Calculated properties

B2 AlPd | PBE | volume 14.5 Å³ per atom
ordered In₀.₅Ga₀.₅S (#186), two-dimensional crystal, 2-layer slab | optB88-vdW (remark: doubtful) | electron affinity 4.85 eV
ZnSnAsSb (#160) | PET-MAD-S 1.6 (machine-learned potential) | volume 28.3 Å³ per atom
YAl₅N₆ (#12) | SCAN (remark: doubtful: it includes the strain energy of another functional's geometry) | formation energy -1.42 eV per atom
NaBiZr₂O₆ (#12) | revPBE | hole mass (harmonic mean over directions) 1.849 m_e
ordered Hf₀.₅Zr₀.₅W₀.₅Mo₁.₅ (#160), neutral molybdenum on the hafnium site, supercell of 24 atoms | PBEsol | density of states within about 0.4 eV of the Fermi level 0.625 states/eV per atom
Ti₂CSn MAX phase, germanium at the tin position, +1.6% biaxial strain in the (0001) plane (indexed on the ordered cell), 1 in 8 | PBEsol | density of states within about 0.4 eV of the Fermi level 0.490 states/eV per atom
ordered MoSe₁.₅Te₀.₅ (#156), neutral selenium on the tellurium site, supercell of 24 atoms | HSE06@PBE | calculated widest gap near the Fermi level 1.192 eV | calculated gap between filled and empty levels 1.192 eV [experiment: MoSe1.5Te0.5 (alloy, P63/mmc): optical gap = 1.42 eV (1 layer, photoluminescence peak)]
Zr3Si2, (100) film, about 11 Å thick | r2SCAN | work function 3.52 eV
ordered Cd₀.₅Hg₀.₅ZnPBr₀.₂₅Cl₀.₇₅ (#42) | LDA (remark: doubtful: it includes the strain energy of another functional's geometry) | formation energy -0.45 eV per atom
rock-salt TiN (Fm-3m), (001) surface, 8.5 Å film | PBEsol | calculated band gap 0.00 eV [experiment: bulk TiN (rock-salt (B1), Fm-3m): band gap = 0 eV (a metal, no gap)]
zinc-blende SiC | PBE+D3 | calculated smallest direct gap 4.522 eV [experiment: smallest direct gap = 5.8 eV (3C, X5v-X1c critical point transition, assigned with band calculation, reflectivity)]
ordered In₀.₅Al₁.₅O₃ (#146) | PBEsol | lattice constant a 4.963 Å | lattice constant c 13.32 Å | density 5.116 g/cm³ | mean distance to the nearest neighbour 1.898 Å | mean distance from Al to its 6 nearest neighbours 1.935 Å
ordered Hf₀.₇₅Zr₀.₂₅N (#221) | r2SCAN | bulk modulus 285 GPa
Sn3SeTe2 (P-3m1) | PBE | lattice constant a 4.448 Å | lattice constant c 10.90 Å | density 6.140 g/cm³ | mean distance to the nearest neighbour 3.124 Å | shortest distance between two atoms 3.057 Å
ordered Al₀.₂₅In₀.₇₅P₀.₅As₀.₅ (#6) | PBE | formation energy -0.32 eV per atom
InGaAlSb3 (Pm) | PET-OMat-S+D3(BJ) (machine-learned potential) | transverse speed of sound in a polycrystal 2.149 km/s | elastic Debye temperature 227.3 K
monoclinic NaOH, chlorine at the oxygen position, 1/8 substitution | PBE (remark: doubtful) | net spin moment of the cell 0.122 μB | largest spin moment on one atom 0.010 μB
VCrCSi (R3m), Ta substituting for V, 25% Ta | LDA | density of states within about 0.4 eV of the Fermi level 0.996 states/eV per atom | spin polarisation near the Fermi level 0.54 % | net spin moment of the cell 1.109 μB | largest spin moment on one atom 0.291 μB
Na₃OCl (#221), neutral oxygen vacancy, supercell of 35 atoms | LDA | mean outward shift of the defect site's first shell of neighbours 0.055 Å | largest shift of a host atom 0.057 Å
CoPtGe2 (Pmn21), (100) surface, 7.2 Å film | revPBE | work function 4.49 eV
Pd₃B (#62), (001) slab, t_film = 12.1 Å | r2SCAN+rVV10 | density of states within about 0.2 eV of the Fermi level 0.365 states/eV per atom
ordered W₀.₅Mo₀.₅Se₂ (#187), neutral selenium vacancy (next to 3 W), supercell of 24 atoms | HSEsol | calculated widest gap near the Fermi level 1.066 eV | calculated gap between filled and empty levels 1.066 eV [experiment: W0.5Mo0.5Se2 (monolayer, P63/mmc): optical gap = 1.63 eV (monolayer, 12 K, photoluminescence)]
rhombohedral CrCl₃ | LDA (remark: doubtful) | hole mass (harmonic mean over directions) 2.619 m_e